Calculated properties

Task: estimate the PBEsol result for RuIr4Co3 in P2 (+2.25% shear strain between [001] and [010]).
Answer: computed band gap 0.00 eV

Q: What does HSEsol give for a sheet of CaZnBr4?
A: The computed band gap is 4.69 eV.

Q: What does HSE06@PBE give for a sheet of Hf3Se5S?
A: The ionization energy is 6.13 eV.

Q: What does PBEsol give for Ca3PCl3 in Pm-3m?
A: The mean electron mass is 0.42 m_e.

Task: estimate the PET-OMAD-S (machine-learned potential) result for zinc blende ZnTe (remark: without LO-TO splitting).
Answer: top optical phonon 184 cm-1
Experiment gives it a highest zone-centre phonon of 177 cm⁻¹ (zinc blende, single crystal, 300 K, off-resonance Raman).

Q: What does PBE give for Li<sub>2</sub>F in P-3m1?
A: The density is 1.485 g/cm³, the mean distance to the nearest neighbour is 2.043 Å, the lattice constant a is 2.894 Å, the lattice constant c is 5.069 Å and the mean distance from the Li site to its 3 nearest neighbours is 2.043 Å.

Task: estimate the PBEsol result for ScInO<sub>3</sub> in P3m1 (on the lattice of LuScO3).
Answer: mean electron mass 0.34 m_e

Q: What does PET-OMat-S (machine-learned potential) give for WGeSi in Cm (-0.8% uniaxial strain along [001])?
A: The volume is 14.5 Å³/atom.

Task: estimate the rev-vdW-DF2 result for TaSi<sub>2</sub>C<sub>3</sub> in P3m1.
Answer: density 6.729 g/cm³, mean distance to the nearest neighbour 1.869 Å, lattice constant a 2.865 Å, lattice constant c 9.481 Å and mean distance from the Ta site to its first shell of neighbours 2.203 Å

Q: What does PBEsol give for Rb2Cu2Cl3Br3 in Cm?
A: The density of states within about 0.2 eV of the Fermi level is 0.658 states/eV per atom.

Q: What does LDA give for Pt<sub>3</sub>CoSi<sub>4</sub> in Pm (+1.5% shear strain between [010] and [001])?
A: The density of states within about 0.2 eV of the Fermi level is 0.267 states/eV per atom.

Q: What does MACE-MPA-0 (machine-learned potential) give for Sc2AgSn in F-43m (on the lattice of Li2AgSn) (remark: without LO-TO splitting)?
A: The top optical phonon is 237 cm-1.